r2SCANh predicts that Na2AlH5 in P4/mmm has a calculated direct band gap of 3.356 eV.
rVV10 predicts that GeBiTe₃ in No. 148 has a wavenumber of the lowest-lying optical phonon at the Brillouin zone centre (negative if imaginary) of 27.22 cm^-1.
PET-OMat-S (machine-learned potential) gives Zn2CdHgS3Se in Amm2 (+1.5% biaxial strain in the (100) plane) an E_strained − E_unstrained of 3.487 meV/atom and an average in-plane stress (σ_xx + σ_yy)/2 (tensile > 0) of 1.510 GPa.
PBEsol predicts that Cu₂TlCsCl₄ in No. 23 has a bulk modulus B_0 of 10 GPa.
PBEsol predicts that ordered LiScSe₁.₅Te₀.₅ in No. 5 has a wavenumber of the lowest-lying optical phonon at the Brillouin zone centre (negative if imaginary) of 52.17 cm^-1, an average high-frequency dielectric constant of 5.499 and a n_∞ (orientational average) of 2.345.
r²SCAN predicts that ordered W₀.₅Mo₀.₅Ge₀.₅Si₁.₅ in No. 38 has a dimensionless electron–phonon coupling λ_el-ph of 0.087 and an electronic MFP λ_e (T = 300 K) of 40.58 nm.
HSE06 gives RhRu₂ in No. 139 a density of states within about 0.2 eV of the Fermi energy of 0.690 states/eV per atom and an average band velocity magnitude at E_F of 7.194 10⁵ m/s.
HSE06 predicts that Mg₂BaGe₂ in No. 69 has a cell volume per atom of 24.7 Å³/atom. Measurements on Mg2BaGe2 (I4/mmm) find a volume of 24.71 Å³/atom (diffraction).
r²SCAN gives BaHOAt in No. 12 a reciprocal of the direction-averaged inverse hole effective mass of 1.239 m_e and a largest normal-mode wavenumber at the simulation cell's Brillouin-zone center of 3762 cm^-1.
GLLB-SC predicts that Ti2Si3C5 in P3m1 (remark: doubtful) has an electron effective mass m* of 0.99 m_e.
r2SCAN+SOC predicts that Ag₂PtPd₃S₆ in No. 164 has a cell volume per atom of 18.6 Å³/atom.
PBEsol predicts that ordered Si₀.₅Ge₀.₅O₂ in No. 1 ((100)-plane biaxial strain: +0.5%) has a wavenumber of the lowest-lying optical phonon at the Brillouin zone centre (negative if imaginary) of 61.01 cm^-1, an average high-frequency dielectric constant of 2.784 and a n_∞ (orientational average) of 1.668.
LDA predicts that Ni₂PtGe₄ in No. 166 has a cell volume per atom of 14.9 Å³/atom.
rVV10 gives CdSbCl in No. 11 a ρ_calc of 5.035 g/cm3, an average nearest-neighbor distance ⟨d_NN⟩ of 2.721 Å, a lattice parameter along the a axis of 4.735 Å, a length of lattice vector b of 4.204 Å, a unit-cell parameter c of 9.052 Å and a lattice parameter β (conventional cell) of 99.28 °.
MS0 predicts that BaLu2Se4 in Fd-3m has a formation energy per atom of -1.93 eV per atom.
MACE-MPA-0 (machine-learned potential) gives LaCaBa₁₀ in No. 139 ((100)-plane biaxial strain: +1%) an E_strained − E_unstrained of 0.871 meV/atom and an average in-plane stress (σ_xx + σ_yy)/2 (tensile > 0) of 0.239 GPa.
HISS predicts that W3MoS4Te4 in P3m1 (-2% biaxial strain in the (0001) plane) has a calculated band-gap energy of 0.00 eV.
r2SCAN+D4 gives AlKSiO₄ in No. 82 a cell volume per atom of 15.2 Å³/atom. Experiment gives AlKSiO4 (P63) a volume of 14.32 Å³/atom (diffraction).
r²SCAN predicts that Cd5S2Se3 in Imm2 has a wavenumber of the lowest-lying optical phonon at the Brillouin zone centre (negative if imaginary) of 34.23 cm^-1, a lattice thermal conductivity at 300 K, averaged over x, y and z of 7.717 W m-1 K-1 and a direction-averaged lattice contribution to the thermal conductivity at 300 K with every element isotopically pure of 7.925 W m-1 K-1.
r²SCAN gives Ga₂FeSe₄ in No. 111 (remark: not the ground state; doubtful) a wavenumber of the lowest-lying optical phonon at the Brillouin zone centre (negative if imaginary) of 76.08 cm^-1.
HSEsol gives PtIrLa in No. 74 (keeping the LaIrNi lattice) a density of states within about 0.2 eV of the Fermi energy of 0.465 states/eV per atom.
PBEsol gives GeO₂ (germania) in No. 46 (+2% [100] uniaxial strain) a wavenumber of the lowest-lying optical phonon at the Brillouin zone centre (negative if imaginary) of 74.73 cm^-1, an average high-frequency dielectric constant of 2.491 and a n_∞ (orientational average) of 1.578. In the lab, unstrained GeO2 (P42/mnm) shows an electronic permittivity of 4.1 (in the basal plane). In the lab, unstrained GeO2 (quartz, P3121) shows a refractive index of 1.735.
PBEsol+SOC gives V₂LuErO₈ in No. 82 a calculated band-gap energy of 0.45 eV. In experiments on Lu0.5Er0.5VO4 (alloy, I41/amd), the band gap is 3.68 eV (diffuse reflectance).
OFR2 predicts that CsKSb2O4 in C2 (remark: doubtful: it relaxed to a cell whose proportions differ from the given one's by over 8%) has an electron effective mass m* of 0.89 m_e.